First-principles data

[PBEsol] AgRh2Y3 (P4/mmm), under biaxial strain of -0.75% in the (001) plane (remark: without LO-TO splitting): ω_max(Γ) = 190 cm^-1
[PBEsol] AgPd2Sr2 (Immm) (remark: without LO-TO splitting): ω_max(Γ) = 170 cm^-1
[PBEsol] ZnAl2GeN4 (Pm) (remark: without LO-TO splitting): ω_max(Γ) = 798 cm^-1
[rVV10] TaTe2 (P63/mmc), on the lattice of VTe2 (remark: without LO-TO splitting): ω_max(Γ) = 215 cm^-1
[MACE-MPA-0 (machine-learned potential)] VTiSi2 (Immm) (remark: without LO-TO splitting): ω_max(Γ) = 385 cm^-1
[HSE06] Ag3W (Pmmm) (remark: without LO-TO splitting): ω_max(Γ) = 178 cm^-1
[SevenNet-0 (machine-learned potential)] NiNa2O2 (R-3m) (remark: without LO-TO splitting): ω_max(Γ) = 398 cm^-1
[EAM (force field)] Ta5Pd2 (I4/mmm) (remark: without LO-TO splitting): ω_max(Γ) = 158 cm^-1
[PET-OMat-S (machine-learned potential)] Li2MgSnS4 (P2/m), on the lattice of Li2MgSnSe4 (remark: without LO-TO splitting): ω_max(Γ) = 305 cm^-1
[r²SCAN+D3(BJ)] ordered In0.75Ga0.25Se0.5S0.5 (R3m) (remark: without LO-TO splitting): ω_max(Γ) = 292 cm^-1
[PBEsol] PdTeO4 (C2/c) (remark: without LO-TO splitting): ω_max(Γ) = 668 cm^-1
[HSE06] InCu2LaO4 (P-3m1), ε_biax = +3% in the (0001) plane, all other strains zero (remark: without LO-TO splitting): ω_max(Γ) = 672 cm^-1
[r²SCAN+D3(BJ)] 3R-NbS2, applied [11-20]–[0001] shear of +4.5% (remark: without LO-TO splitting): ω_max(Γ) = 393 cm^-1; vs observed: unstrained NbS2 (3-layer polytype, R3m): highest zone-centre phonon 450 cm⁻¹ (Raman spectroscopy)
[HSE12s+SOC] TiAg2Li2S4 (C222) (remark: without LO-TO splitting): ω_max(Γ) = 443 cm^-1
[r2SCAN] Zn3PbS2Se2 (Pm) (remark: without LO-TO splitting): ω_max(Γ) = 325 cm^-1
[r²SCAN+D3(BJ)] TiZr2S3H3Cl3 (Cm) (remark: without LO-TO splitting): ω_max(Γ) = 1421 cm^-1